{"compound": "CaCs4P", "space_group": "P4/nmm, no. 129", "method": "r²SCAN", "remark": "the magnetic order is undecided", "largest atomic moment [μB]": 0.06, "magnetisation [T]": 0.01, "size of the spin polarisation at Fermi level [%]": 22}
{"compound": "Cu10Zr7", "space_group": "Cmce, no. 64", "method": "r²SCAN", "largest atomic moment [μB]": 0.12, "magnetisation [T]": 0.05, "size of the spin polarisation at Fermi level [%]": 1}
{"compound": "CrRuB2O6", "space_group": "R-3, no. 148", "method": "r2SCAN+U", "largest atomic moment [μB]": 2.48, "magnetisation [T]": 0.26, "lead of parallel spins over the best other order [meV per magnetic atom]": -29}
{"compound": "MgK2Sb", "space_group": "P4/nmm, no. 129", "method": "r²SCAN", "remark": "the magnetic order is undecided", "largest atomic moment [μB]": 0.03, "magnetisation [T]": 0.02, "size of the spin polarisation at Fermi level [%]": 39}
{"compound": "perovskite copper selenite", "observed": "saturation moment per atom = 0.14 μB (powder, magnetometry); CuSeO3 (monoclinic, P21/c): ordered moment = 0.73 μB (for Cu, 1.5 K, neutron diffraction)", "method": "r2SCAN+U", "largest atomic moment [μB]": 0.70, "magnetisation [T]": 0.20, "lead of parallel spins over the best other order [meV per magnetic atom]": 3}
{"compound": "KTl3Mn2Sn2Te8", "space_group": "P222", "method": "r2SCAN+rVV10", "largest atomic moment [μB]": 4.40, "magnetisation [T]": 0.00, "lead of parallel spins over the best other order [meV per magnetic atom]": -15}
{"compound": "IrNiO4", "space_group": "P2/c, no. 13", "method": "r²SCAN", "largest atomic moment [μB]": 1.14, "magnetisation [T]": 0.16, "size of the spin polarisation at Fermi level [%]": 1}
{"compound": "MnGa4As4Se", "space_group": "R3m", "method": "HSE06", "largest atomic moment [μB]": 4.37, "magnetisation [T]": 0.00, "lead of parallel spins over the best other order [meV per magnetic atom]": -53}
{"compound": "Chevrel-phase lead molybdenum sulfide", "method": "r²SCAN", "remark": "the magnetic order is undecided", "largest atomic moment [μB]": 0.12, "magnetisation [T]": 0.06, "size of the spin polarisation at Fermi level [%]": 11, "lead of parallel spins over the best other order [meV per magnetic atom]": 1}
{"compound": "Tb2YN", "space_group": "P-3m1", "method": "r²SCAN", "remark": "4f moments left out", "largest atomic moment [μB]": 0.22, "magnetisation [T]": 0.00, "size of the spin polarisation at Fermi level [%]": 0.00, "lead of parallel spins over the best other order [meV per magnetic atom]": -21}
{"compound": "VMg2N2F", "space_group": "P63/mmc, no. 194", "method": "r²SCAN", "largest atomic moment [μB]": 0.54, "magnetisation [T]": 0.00, "lead of parallel spins over the best other order [meV per magnetic atom]": -4}
{"compound": "Pt2CuCaO6", "space_group": "C2/m, no. 12", "method": "r2SCAN+U", "largest atomic moment [μB]": 0.68, "magnetisation [T]": 0.00, "lead of parallel spins over the best other order [meV per magnetic atom]": -3}
{"compound": "PtMnO4", "space_group": "P21212, no. 18", "method": "r2SCAN+U", "largest atomic moment [μB]": 2.63, "magnetisation [T]": 0.00, "lead of parallel spins over the best other order [meV per magnetic atom]": -17.1}
{"compound": "Ni2K2O3", "space_group": "I213, no. 199", "method": "r2SCAN+U", "largest atomic moment [μB]": 1.49, "magnetisation [T]": 0.00, "lead of parallel spins over the best other order [meV per magnetic atom]": -61}
{"compound": "Mo2VHf2ScC6", "space_group": "R-3m, no. 166", "method": "r²SCAN", "remark": "the magnetic order is undecided", "largest atomic moment [μB]": 0.54, "magnetisation [T]": 0.07, "size of the spin polarisation at Fermi level [%]": 17, "lead of parallel spins over the best other order [meV per magnetic atom]": 0.0}
{"compound": "CdYLa6", "space_group": "P4mm, no. 99", "method": "r²SCAN", "largest atomic moment [μB]": 0.41, "magnetisation [T]": 0.00, "size of the spin polarisation at Fermi level [%]": 0.00, "lead of parallel spins over the best other order [meV per magnetic atom]": -74}